Within HSE06, TaAl2 (Cmmm) is found to have an electronic DOS in a window of about ±0.2 eV centered on the Fermi energy of 0.341 states/eV per atom. Within r²SCAN, ordered LaTe0.5S0.5 (P63/mmc) (remark: doubtful) is found to have a phonon-limited in-plane resistivity ρab at 300 K of 34.94 μΩ·cm, a phonon-limited resistivity along the c axis at 300 K of 161.6 μΩ·cm, an electron-phonon coupling constant λ of 0.133 and a mean free path of electrons at 300 K of 13.63 nm. In experiments on unstrained CsPbCO3F (P-6m2), a = 5.393, c = 5.116 Å (single crystal, 213 K, single-crystal X-ray diffraction). CsPbCO3F (P-6m2) (+1.5% biaxial strain in the (0001) plane) was studied in HSE06, where its unit-cell edge length a equals 5.524 angstrom, its lattice constant c equals 4.951 angstrom, its crystal density equals 5.319 g/cm3, its mean distance to the closest neighbouring atom equals 1.887 angstrom, its shortest bond length from C to its first coordination sphere equals 1.284 angstrom and its maximum distance from C to its first-shell neighbors equals 1.284 angstrom. Zr2FeZn3 (R-3m) was studied in PBEsol, where its electronic DOS in a window of about ±0.4 eV centered on the Fermi energy equals 0.921 states/eV per atom, its VRH shear modulus G equals 67.54 GPa, its Young's modulus E in the Hill approximation equals 171.2 GPa, its elastic modulus C11 equals 198.1 GPa, its elastic modulus C12 equals 85.30 GPa and its elastic modulus C13 equals 80.00 GPa. When Cu3Sn (Pmmn) is measured, the formation enthalpy is -32.8 kJ/mol (orthorhombic Cu3Ti type). Within optB88-vdW, ε-Cu3Sn (Pmmn) (remark: doubtful: it includes the strain energy of another functional's geometry) is found to have an E_form of 0.1 eV/atom. Within PBEsol, ordered Sr0.5Ca0.5O (P4/mmm) (remark: without LO-TO splitting) is found to have a highest phonon wavenumber at q = 0 (without LO–TO splitting) of 377 cm^-1. When unstrained CdO (Fm-3m) is measured, the volume is 12.95 Å³/atom (diffraction). Within PBEsol, CdO (Fm-3m) (+2.4% biaxial strain in the (001) plane) is found to have a volume per atom of 13 Å³/atom. Within r²SCAN, HfRhPdAg (Pmmm) is found to have an electronic DOS in a window of about ±0.2 eV centered on the Fermi energy of 0.180 states/eV per atom and an avg. Fermi velocity vF of 3.975 10⁵ m/s.